According to GW (G0W0 from r2SCAN), magnesium telluride (space group Fm-3m) has a calculated E_gap of 1.5 eV. Experiment gives MgTe (zincblende, F-43m) a band gap of 3.4 eV (direct, low temperature).

According to rVV10, Zr2S2SeTe (space group P3m1) has a lowest optical-branch frequency at the BZ center (negative for an imaginary mode) of 26.20 cm-1.

According to PBEsol, MgCdZn4Se2Te4 (space group C222) has a bulk modulus B of 49 GPa.

At the PBEsol level, Sc4RhIn (space group P4/mmm) (at the lattice parameters of Hf4RhIn) shows a lowest optical-branch frequency at the BZ center (negative for an imaginary mode) of 81.68 cm-1.

According to LDA, CuGePSe (space group R3m) has a formation enthalpy of -0.2 eV per atom.

At the HSE06 level, La2Mn2O3Te2 (space group Immm) shows a magnetic moment of 0.0 μB per atom.

According to GFN1-xTB (tight binding), SC16 gallium(III) arsenide (biaxial ε∥ = +1.5%, (111) plane) has a volume per atom of 23 A^3/atom. Measurements on unstrained GaAs (F-43m) find a volume of 22.59 Å³/atom (diffraction).

At the r2SCAN level, Sr3InO (space group Pm-3m) shows a lattice constant a of 5.201 Å, a crystal density of 4.646 g cm⁻³, a mean NN distance of 2.816 Å, a minimum first-shell coordination distance d_min of Sr of 2.601 Å and a longest Sr–neighbour distance in the first coordination sphere of 2.601 Å.

According to r2SCAN, Na2YScSe4 (space group P2/m) has a lattice constant a of 6.983 Å, a cell parameter along the b axis of 4.032 Å, a lattice parameter c of 7.288 Å, a crystal density of 4.233 g cm⁻³, a mean NN distance of 2.827 Å and a β (conventional cell) of 108.6 °.

According to r2SCAN, niobium subcarbide (space group P-3m1) has a lattice constant a of 3.133 Å, a lattice parameter c of 4.982 Å, a crystal density of 7.754 g cm⁻³, a mean NN distance of 2.197 Å, a minimum first-shell coordination distance d_min of Nb of 2.197 Å and a longest Nb–neighbour distance in the first coordination sphere of 2.197 Å. In experiments on Nb2C (P-3m1), a = 3.128, c = 4.974 Å (Mo2C type, pseudohexagonal) and the density is 7.85 g/cm³ (Mo2C type, x-ray).

At the HSE06 level, Ti2ZnN MAX phase (biaxial ε∥ = +2%, (0001) plane) (remark: without LO-TO splitting) shows a highest-frequency Γ mode without LO–TO splitting of 592 cm-1.

According to PBEsol, CoCuPd8 (space group Cmmm) has a bulk modulus B of 201 GPa.